Calculated properties

Within Meep, on r²SCAN, Pd5Cu2Ga (Pbam) is found to have a WGP extinction ratio at λ = 193 nm of 15.0 dB and a transmittance of the wire-grid polarizer at 193 nm of 25 %.
Within r2SCAN meta-GGA, Ag2 Ge1 Ra1 S4 (#23) is found to have a theoretical density of 5.36 g/cm3, an energy relative to competing phases of -32 meV per atom and a cohesive energy Ec of 3.77 eV/atom.
Au2 Hg1 Se4 Sn1 (#82) was studied in r²SCAN+rVV10, where its net magnetic moment μ equals 0.00 μ_B/atom.
Within r2SCAN meta-GGA, BaZrSe3 (P63) is found to have a volume of 29.6 Å3/atom.
Within r²SCAN+rVV10, a half-Heusler LiMgP(211) slab (#216) is found to have a specific surface energy of 1.16 J m-2.
Within r2SCAN meta-GGA, PbTbF5 (P3m1) is found to have a volume of 15.1 Å3/atom.
Within phonons alone in PBEsol, at 300 K, N3 Sc1 Ti2 (#164) is found to have an electron mean free path at room temperature of 5.7 nm.
Au1 Sb1 Te1 (#198) was studied in r²SCAN+rVV10, where its theoretical density equals 9.33 g/cm3, its energy relative to competing phases equals 70 meV per atom, its cohesive energy Ec equals 3.09 eV/atom and its DOS at the Fermi level equals 0.50 per eV per atom.
Ag1 Al3 Sb2 Te2 (#26) was studied in r²SCAN+rVV10, where its enthalpy of formation equals -0.30 eV/atom.
Within phonons alone in r²SCAN, at 300 K, Ge1 Hf1 Ir4 Sb3 Ti3 (#115) is found to have an electron mean free path at room temperature of 1.8 nm.
Within AMSET without the carriers' screening of phonons (r²SCAN's bands fitted to HSE06's, with spin-orbit coupling), BaNiO2 (Cmcm) (temperature: 600, bands: hse06, carriers: holes, doping: 19) is found to have a hole mobility at 600 K (AMSET) of 1 cm² V⁻¹ s⁻¹, an AMSET hole mobility along the second-best axis at 600 K of 0.0 cm² V⁻¹ s⁻¹, a Fröhlich scattering fraction for holes in the impurity-free crystal at 600 K of 96 %, an intrinsic hole–polar-phonon scattering rate at 600 K of 1057.2 per ps, an AMSET carrier mobility at a p-type doping level of 10¹⁹ cm⁻³ and T = 600 K of 1 cm² V⁻¹ s⁻¹ and a p-type conductivity at p = 10¹⁹ cm⁻³ and 600 K (AMSET) of 1 S/cm.
an As1 Pd1 Sb1(100) slab (#198) was studied in r2SCAN meta-GGA, where its specific surface energy equals 0.71 J m-2.
Within DFT (PBEsol), N7 Nb1 Zr6 (#148) is found to have a net magnetic moment μ of 0.00 μ_B/atom.
Within r²SCAN+rVV10, Ag1 P1 S4 Zn1 (#82) is found to have a volume of 21.7 Å3/atom. As measured, Ag1 P1 S4 Zn1 (Pna21) has a volume of 20.59 Å³/atom (diffraction).
Within r2SCAN meta-GGA, Al1 Li2 Tl1 (#216) is found to have an enthalpy of formation of -0.18 eV/atom.
Within r²SCAN+rVV10, a Tc1 Te1 V1(331) slab (#216) (remark: may be polar) is found to have a specific surface energy of 1.54 J m-2.
Within r2SCAN meta-GGA, C2 Cl2 Zr3 (#164) is found to have a width of the transparency window above the lowest plasmon of 0.00 eV, a width of the energy window where the principal components of Re ε differ in sign of 0.00 eV, a chroma of 14, a L* of 50, a CIELAB a* of 11 and a color coordinate b* of -8.
Within r2SCAN meta-GGA, Al2O3 (Cm) (remark: without LO-TO splitting) is found to have an ω_max(Γ) of 986 cm^-1. In the lab, Al2O3 (corundum, R-3c) shows a highest zone-centre phonon of 751 cm⁻¹ (ceramic, Raman backscattering).
Hg2 Ra1 Te3 (#63) was studied in r²SCAN+D4, where its net magnetic moment μ equals 0.00 μ_B/atom.
B1 Cu3 O5 (#14) was studied in Boltzmann equation in r²SCAN+U, where its off-diagonal share of the phonon thermal conductivity at room temperature in an r2SCAN+U BTE calculation equals 12.18 % and its mean phonon Γ/ω at room temperature (r2SCAN+U BTE) equals 1.60 %.
Within r2SCAN meta-GGA, Co1 Mn2 Ni1 (#225) is found to have an enthalpy of formation of -0.25 eV/atom.
Within r²SCAN+rVV10, a Te2 Tl1 Tm1(0001) slab (#166) is found to have a specific surface energy of 0.32 J m-2.
I2 Mg1 Sb2 (#160) (temperature: 600, bands: hse06, carriers: electrons, doping: 19) was studied in strained cells' levels (r²SCAN, without spin-orbit coupling), where its electron deformation potential equals 2.7 eV.
Within r2SCAN meta-GGA, coesite (SiO2) (#15) (temperature: 600) is found to have a r2SCAN Boltzmann-transport lattice thermal conductivity κl along the best-conducting direction at 600 K of 4.99 W/m-K, a Tr(κL)/3 of the isotopically pure material at 600 K (BTE, r2SCAN functional) of 4.24 W/m-K, a relative weight of four-phonon processes in the scattering of heat-conducting phonons at 600 K (r2SCAN Boltzmann transport) of 26.0 %, a MFP below which phonons contribute 50% of κ_lat at 600 K (r²SCAN, BTE) of 6.6 nm, a κph,a (600 K, r2SCAN BTE) of 4.52 W/m-K and a BTE-calculated b-direction phonon thermal conductivity κph at 600 K in r2SCAN of 3.42 W/m-K.